Simulation summary

r²SCAN linear response run on Ca₂MnZnSb₂F₂ (P4̄m2), transition: Néel finished: Curie-Weiss temperature from linear response = -489 K, energy width of the spin-wave dispersion from a linear-response (LR) calculation = 72 meV, linear-response magnon speed = 32.3 km/s
evGW0 run on TlLaTe₂ (R3̄m) finished: calculated band gap = 1.62 eV
r2SCAN run on NaAgY₂S₄ (P2/m) (remark: without LO-TO splitting) finished: highest-frequency Γ mode without LO–TO splitting = 287 1/cm
LDA run on La4NpS5 (I4/m) finished: TD-DFT optical penetration depth δ_p at λ = 30.4 nm = 32.2 nm, TD-DFT optical penetration depth δ_p at λ = 58.4 nm = 8.9 nm, R(30.4 nm) from TDDFT = 1.15 %, R(58.4 nm) from TDDFT = 6.5 %, attenuation length at λ = 30.4 nm normalized to its value at λ = 58.4 nm = 3.6
HSE06 run on CsCu3ZnTe3 (R3m) finished: calculated band gap = 0.00 eV
r²SCAN+rVV10 run on KCdSb (P4/nmm) finished: ΔH_f = -0.51 eV/atom
r2SCAN run on Cs2O2 (Cmce) finished: ΔH_f = -1.13 eV/atom; vs experiment: Cs2O2 (Immm): formation enthalpy = -497.87 kJ/mol (298.15 K)
r2SCAN run on LuYPd₂ (Fm3̄m) finished: ρ_calc = 9.57 g/cm3, cohesion energy = 5.07 eV/atom, total DOS at the Fermi energy = 0.539 per eV per atom
r2SCAN run on LiCa₂OsH₆ (Fm3̄m) finished: net magnetization = 0.00 Bohr magnetons per atom
r2SCAN run on SrRuH8 (Ccce) finished: ΔH_f = -0.30 eV/atom
r²SCAN+U run on Ca2NiO4 (Pbam) finished: net magnetization = 0.00 Bohr magnetons per atom
r2SCAN run on Mo₂H₃ (P4̄m2) finished: cell volume per atom = 8.0 Å³ per atom
r²SCAN, for the best-conducting or the mean polarisation run on BaSnGe₄ (P6/mmm) finished: lowest plasmon excitation energy (polarization-averaged or polarized along the best-conducting direction) = 12.87 eV
r²SCAN+rVV10 run on chromium dichloride (P4₂/mnm) finished: cell volume per atom = 22.7 Å³ per atom; vs experiment: CrCl2 (Pnnm): volume = 22.88 Å³/atom (diffraction)
r2SCAN run on K₃GeClF₆ (P4/mbm) finished: net magnetization = 0.00 Bohr magnetons per atom
r2SCAN run on Zr₃TaCN₃ (Pm3̄m) finished: ρ_calc = 8.88 g/cm3, cohesion energy = 7.35 eV/atom, total DOS at the Fermi energy = 0.322 per eV per atom
r2SCAN run on zirconium monoarsenide (P6₃/mmc) finished: ρ_calc = 6.74 g/cm3, formation energy ΔE_cp relative to the most competing phases = 34 meV per atom, cohesion energy = 5.58 eV/atom, total DOS at the Fermi energy = 0.46 per eV per atom
PBEsol run on BaCdSi (P6₃/mmc) finished: ρ_el-ph (T = 300 K, lowest-resistivity direction) = 61.34 μΩ·cm, ρ_max/ρ_min over crystal directions = 4.33, resistivity due to phonon scattering at 77 K, calculated with Ziman's formula = 15.87 μΩ·cm, temperature coefficient of the phonon-limited resistivity at room temperature = 0.35 % per K, Drude relaxation time at room temperature = 19.8 fs, plasma frequency (PBEsol) = 1.73 eV
r2SCAN run on AcNbO₃ (Pm3̄m) finished: ρ_calc = 8.80 g/cm3, formation energy ΔE_cp relative to the most competing phases = 210 meV per atom, cohesion energy = 6.68 eV/atom, total DOS at the Fermi energy = 0.31 per eV per atom
r²SCAN+rVV10 run on RbTl₃Br₄ (Im3̄m) finished: phonon-screened binding energy E_b of the lowest-energy exciton = 0.0213 eV, radius a_X of the lowest-lying exciton (lattice polarisation included) = 19.5 Å, energy below which phonons contribute 90% of the ionic screening = 16 meV, relative decrease in lowest-exciton binding energy from ionic screening = 75 %, E_b(direct exciton)/ħω(highest polar phonons) = 1.37
r²SCAN+rVV10 run on AgLuS₂ (I4₁md) finished: cell volume per atom = 20.7 Å³ per atom
HSE06 run on SrCaTi₂O₆ (Pbcm) finished: calculated band gap = 3.87 eV
HSE06 run on La₂GeBr₂ (R3̄m) finished: calculated direct gap E_g^dir = 0.89 eV
phonons alone in PBEsol, at 300 K run on TiV3C2As2 (P3m1) finished: electron MFP at room temperature = 8.6 nm
r²SCAN+rVV10 run on Ba₂SbI (I4₁/amd) finished: calculated direct gap E_g^dir = 0.83 eV
a calculation of effective masses (r²SCAN on HSE06's structure, without spin-orbit coupling) run on double perovskite Sr₂ZnTeO₆ (I4/m) finished: m_h* along the lightest direction = 1.61 m_0, highest hole effective mass in any crystal direction = 2.77 m_0, energy separation to the next band at the valence band maximum = 0.36 eV, closest approach in energy of the next band to the lowest conduction band in the vicinity of the CBM = 3.62 eV, smallest separation ΔE_min to the next band for near-edge hole states = 0.00 eV
r2SCAN run on ZrRhSi (P6̄2m) finished: cell volume per atom = 15.9 Å³ per atom
r2SCAN run on Li₂CaSnS₄ (I4̄2m) finished: calculated direct gap E_g^dir = 2.97 eV
r²SCAN+rVV10, from the Fermi surface run on Sc₂Zn₅ (P4/mbm) finished: average plasma frequency ω_p = 4.46 eV
DD-r²SCANH with spin-orbit coupling run on SrSn₃F₈ (P4mm) finished: E_g^dir − E_g (DD-r2SCANH) = 0.00 eV
r2SCAN run on CaBrCl (Pca21) finished: ΔH_f = -2.49 eV/atom
rev-vdW-DF2 run on WB₂Se₂S₂ (P3m1) finished: cell volume per atom = 16.7 Å³ per atom